HfSi₂Ti (Pmc2₁), (001) plane strained biaxially by +1.5%
functional: DFT (LDA)
mean atomic volume: 15.6 Å^3/atom

TiO₂ (titania) (Fd-3m), (001) plane strained biaxially by +0.75%
functional: PET-OMAD-S (machine-learned potential)
mean atomic volume: 24.2 Å^3/atom
expt.: unstrained TiO2 (P42/mnm): volume 10.40 Å³/atom (diffraction)

NbO₆Pb₂Sc (Amm2)
functional: LAK
mean atomic volume: 14.5 Å^3/atom

CuS₃Ta (Pnma)
functional: DFT (PBEsol)
mean atomic volume: 19.1 Å^3/atom
expt.: volume 19.80 Å³/atom (diffraction)

SrIn2As2 (P63/mmc), -2.4% uniaxial strain along [11-20]
functional: DFT (PBEsol)
mean atomic volume: 27.6 Å^3/atom

HfN₄Nb₂V (Pmm2)
functional: DFT (PBEsol)
mean atomic volume: 10.1 Å^3/atom

HfPd (Pm-3m)
functional: DFT (PBEsol)
mean atomic volume: 17.6 Å^3/atom

Al₃CNi₉ (P4/mmm)
functional: MACE-MPA-0 (machine-learned potential)
mean atomic volume: 11.1 Å^3/atom

ScAlO₃ (scandium aluminate) (Pm-3m)
functional: DFT (PBEsol)
mean atomic volume: 9.5 Å^3/atom
expt.: ScAlO3 (Pnma): volume 9.30 Å³/atom (293 K, diffraction)

YSc2AlN4 (R3m)
functional: DFT (PBE)
mean atomic volume: 11.5 Å^3/atom

double perovskite Ba₂MoNiO₆
functional: PBE+U
mean atomic volume: 13.4 Å^3/atom
expt.: volume 13.03 Å³/atom (diffraction)

Ge₄SSe₂Te (Pm), (001) plane strained biaxially by +1%
functional: rev-vdW-DF2
mean atomic volume: 24.5 Å^3/atom

GaInSe₂ (P-6m2), (0001) plane strained biaxially by +1.6%
functional: PBE+D3(BJ)
mean atomic volume: 27.5 Å^3/atom

CNNbZr (P4mm), (001) plane strained biaxially by +3%
functional: DFT (PBE)
mean atomic volume: 12.4 Å^3/atom

Fe₂Mo₁₁Ni₁₃ (R-3m)
functional: DFT (PBE)
mean atomic volume: 12.8 Å^3/atom

B20 ruthenium monosilicide
functional: DFT (PBEsol)
mean atomic volume: 12.9 Å^3/atom

AlGaInN₃ (P3m1)
functional: MACE-MPA-0 (machine-learned potential)
mean atomic volume: 12.7 Å^3/atom

Ge₅Si (P3m1), (11-20) plane strained biaxially by +0.75%
functional: GFN1-xTB (tight binding)
mean atomic volume: 24.2 Å^3/atom

CrO₆Se (P4mm)
functional: DFT (PBEsol)
mean atomic volume: 13.6 Å^3/atom

CaCl₂ (calcium chloride) (Fm-3m)
functional: PW91
mean atomic volume: 25.5 Å^3/atom
expt.: CaCl2 (Pnnm): volume 28.09 Å³/atom (diffraction)

BaO₆SrZr₂ (P4/mmm), (001) plane strained biaxially by +2%
functional: rigid-ion Morse (force field)
mean atomic volume: 15.1 Å^3/atom

Mo₃ReS₈ (Imm2)
functional: PBE+D3(BJ)
mean atomic volume: 17.1 Å^3/atom

Hg₂S₄SeZn₃ (R3m)
functional: PET-OMAD-S (machine-learned potential)
mean atomic volume: 22.1 Å^3/atom

CuIrY₄Zn₂ (R-3m)
functional: PET-MAD-S 1.6 (machine-learned potential)
mean atomic volume: 21.3 Å^3/atom

CsI₆RbSn (F-43m)
functional: DFT (PBE)
mean atomic volume: 47.4 Å^3/atom

Cd₅HgS₃Se₃ (Cm), (001) plane strained biaxially by +1%
functional: DFT (PBEsol)
mean atomic volume: 26.8 Å^3/atom

Ge₅Pb₂Si₅ (P3m1), (0001) plane strained biaxially by -0.8%
functional: DFT (r2SCAN)
mean atomic volume: 24.0 Å^3/atom

CGeSnV (P-4m2)
functional: DFT (PBE)
mean atomic volume: 18.6 Å^3/atom

B1 yttrium bismuthide
functional: PW91
mean atomic volume: 31.7 Å^3/atom

BrI₂Na₃ (P-3m1)
functional: MACE-MPA-0 (machine-learned potential)
mean atomic volume: 32.4 Å^3/atom

HfS₄Sn (P3m1)
functional: PBE+D3(BJ)
mean atomic volume: 22.2 Å^3/atom

CoP3 (Im-3)
functional: PET-MAD-S 1.6 (machine-learned potential)
mean atomic volume: 14.4 Å^3/atom
expt.: volume 14.33 Å³/atom (diffraction)